[PET-OMat-S (machine-learned potential)] hexagonal B2Re, -1% axial strain in the [1-100] direction: total energy per atom referenced to zero strain = 1.969 meV atom⁻¹, uniaxial stress (+ tensile, − compressive) = -6.816 GPa
[PBE+D3(BJ)] As3BiSn6 [R-3m] (remark: doubtful: the k-mesh, or the interpolation on it, may be too coarse): N(E) within ~0.2 eV of EF = 0.275 states/eV per atom
[PET-MAD-S 1.6 (machine-learned potential)] GaN2Sc [P3m1]: elastic stiffness coefficient c44 = 58.87 GPa
[Tersoff (force field)] GeSi [R-3m]: elastic stiffness coefficient c44 = 51.37 GPa
[PBEsol] K2ThF6 [P-62m]: Voigt–Reuss–Hill shear modulus = 20.13 GPa, isotropic Young's modulus in the Voigt–Reuss–Hill (VRH) scheme = 52.80 GPa, elastic stiffness coefficient c11 = 69.05 GPa, elastic stiffness coefficient c12 = 35.09 GPa, elastic stiffness coefficient c13 = 22.57 GPa
[PBEsol] Fe2IrOsTa4 [R-3m]: volume = 15.1 Å^3/atom
[rev-vdW-DF2] Ge4SSe4Sn [C2/m]: volume = 23.6 Å^3/atom
[r²SCAN] wurtzite GaN [P63mc], +3% biaxial strain in the (0001) plane: volume = 12.0 Å^3/atom [observed: unstrained GaN (P63mc): volume 11.52 Å³/atom (diffraction)]
[r²SCAN] MoWS4 [P21/c], at 5 GPa: N(E) within ~0.4 eV of EF = 0.261 states/eV per atom, degree of spin polarisation around EF = 2.78 %, largest local spin magnetic moment μ_spin = 2.059 μ_B
[PET-OMat-S (machine-learned potential)] Co2IP [P-6m2]: elastic stiffness coefficient c44 = 5.86 GPa, Poisson's ratio (Voigt–Reuss–Hill average) = 0.400
[r²SCAN] CsF6ScTl2 [I4/m], under 8 GPa pressure: effective mass of electrons = 0.48 mₑ
[rev-vdW-DF2] AuTlH4 [Cmmm]: volume = 13.3 Å^3/atom
[PW91+U] KCrS2 [R-3m]: largest local spin magnetic moment μ_spin = 3.009 μ_B [observed: ordered moment 3.04 μB (powder, for Cr, neutron diffraction)]
[GW (G0W0@PBE)] alpha-Li2O, (110) biaxial strain, ε = +3.6%: calculated bandgap = 7.08 eV [observed: unstrained Li2O (Fm-3m): band gap 8.0 eV (single crystal)]
[r²SCAN] AlCV2 MAX phase, (0001) biaxial strain, ε = -2%: unit cell dimension a = 2.829 Å, lattice parameter c = 13.27 Å, density = 5.084 g/cm3, average nearest-neighbor distance ⟨dNN⟩ = 2.177 Å, smallest first-neighbour distance of aluminum = 2.714 Å, distance from aluminum to the furthest atom in its first coordination sphere = 2.829 Å [observed: unstrained AlCV2 (MAX phase, P63/mmc): a = 2.91, c = 13.1 Å (single crystal); unstrained AlCV2 (P63/mmc): density 4.81 g/cm³ (polycrystal)]
[PBEsol] CoPd [R-3m]: N(E) within ~0.2 eV of EF = 1.161 states/eV per atom, average electron speed at the Fermi level = 3.403 10⁵ m/s, degree of spin polarisation around EF = -74.64 %, largest local spin magnetic moment μ_spin = 1.964 μ_B [observed: CoPd (phase not stated): ordered moment 1.97 μB (for Co, neutron diffraction)]
[PBEsol] C2MoSi [P3m1], (11-20) biaxial strain, ε = +3%: volume = 11.8 Å^3/atom
[TPSS] ZrSi7C8 [Pm] (remark: doubtful: it includes the strain energy of another functional's geometry): formation enthalpy = -0.24 eV/atom
[PBEsol] Cd3MgS2Se2 [Cmm2]: bulk modulus B0 = 55 GPa
[r²SCAN] InGa2AlO6 [R3], R3 order with 100% unlike pairs (remark: doubtful: it includes the strain energy of another functional's geometry): energy difference ΔE with respect to the R3 arrangement having 54% dissimilar-atom pairs = 4.763 meV atom⁻¹
[PBEsol] SrAl2HfO6 [P4/mmm]: volume = 9.9 Å^3/atom
[PBEsol] Ru5Pt3 [P-6m2], +1% biaxial strain in the (0001) plane: N(E) within ~0.2 eV of EF = 1.129 states/eV per atom, total energy per atom referenced to zero strain = 5.047 meV atom⁻¹, direction-averaged in-plane stress σip (positive for tension) = 5.553 GPa
[PBE] CNV2 [P4/mmm], (110) biaxial strain, ε = -0.8%: volume = 8.7 Å^3/atom
[PBE+D3] GaIn3S2Te2 [P3m1], (0001) biaxial strain, ε = -0.75%: calculated smallest direct gap = 0.491 eV